{"compound": "Cl6LuY", "space_group": "Cc", "method": "r²SCAN+rVV10", "calculated band gap [eV]": 5.16}
{"compound": "GeHgO4Tl2", "space_group": "I-42m", "method": "HSE", "calculated band gap [eV]": 1.70}
{"compound": "As2Be3", "space_group": "Ia-3", "method": "r²SCAN+rVV10", "calculated band gap [eV]": 1.02}
{"compound": "IrPSe", "space_group": "Pmn21", "method": "r²SCAN", "calculated band gap [eV]": 1.02}
{"compound": "Ca6Pb2Sn", "space_group": "P-3m1", "method": "GGA-PBE", "calculated band gap [eV]": 0.63}
{"compound": "tetragonal O3SnSr", "lab value": "O3SnSr (perovskite, Pnma): optical gap = 4.06 eV", "method": "DD-r²SCANH with spin-orbit coupling", "calculated band gap [eV]": 4.78}
{"compound": "O6SnSr2Ti", "space_group": "I4/m", "method": "r²SCANh", "calculated band gap [eV]": 4.56}
{"compound": "AuRbSe", "space_group": "Cmcm", "method": "HSE", "calculated band gap [eV]": 2.64}
{"compound": "CrCs2N4Ti", "space_group": "F-43m", "method": "HSE", "calculated band gap [eV]": 1.17}
{"compound": "AgCl2Na", "space_group": "P63mc", "method": "HSE", "calculated band gap [eV]": 4.14}
{"compound": "chalcopyrite AlCuS2", "space_group": "I-42d", "lab value": "band gap = 3.49 eV (chalcopyrite)", "method": "an optimally tuned hybrid with spin-orbit coupling", "calculated band gap [eV]": 3.52}
{"compound": "CsVF4", "space_group": "P4/mmm", "method": "HSE", "calculated band gap [eV]": 3.34}
{"compound": "Lu2O2S", "space_group": "P-3m1", "lab value": "optical gap = 4.48 eV (at an unstated temperature, by diffuse reflectance, on a powder)", "method": "GGA-PBE", "calculated band gap [eV]": 3.07}
{"compound": "BrI4Ta", "space_group": "C2/c", "method": "HSE", "calculated band gap [eV]": 1.99}
{"compound": "Sr2ZrCl8", "space_group": "P21/c", "method": "r²SCAN+rVV10", "calculated band gap [eV]": 3.66}
{"compound": "Bi2S3", "space_group": "P-3m1", "lab value": "Bi2S3 (Pnma): band gap = 1.3 eV (direct)", "method": "r²SCANh", "calculated band gap [eV]": 1.66}
{"compound": "Ge2LiN3", "space_group": "Cc", "lab value": "Ge2LiN3 (Cmc21): band gap = 3.9 eV (powder, diffuse reflectance)", "method": "DD-RSH-CAM with spin-orbit coupling", "calculated band gap [eV]": 4.23}
{"compound": "Cl3MnMoS", "space_group": "C2/c", "method": "r²SCAN+U", "calculated band gap [eV]": 1.78}
{"compound": "F6Li2Zr", "space_group": "P-31m", "method": "HSE", "calculated band gap [eV]": 9.04}
{"compound": "Cr4NaS8V", "space_group": "Cm", "method": "r²SCAN", "calculated band gap [eV]": 0.68}
{"compound": "ThMo6As2S6", "space_group": "R-3", "method": "r²SCAN", "calculated band gap [eV]": 0.00}
{"compound": "BiNa3O3", "space_group": "I-43m", "method": "r²SCAN", "calculated band gap [eV]": 3.42}
{"compound": "LiMoS2", "space_group": "P-1", "method": "HSE", "calculated band gap [eV]": 1.63}
{"compound": "Cl6CuGaK2", "space_group": "Fm-3m", "method": "HSE", "calculated band gap [eV]": 1.12}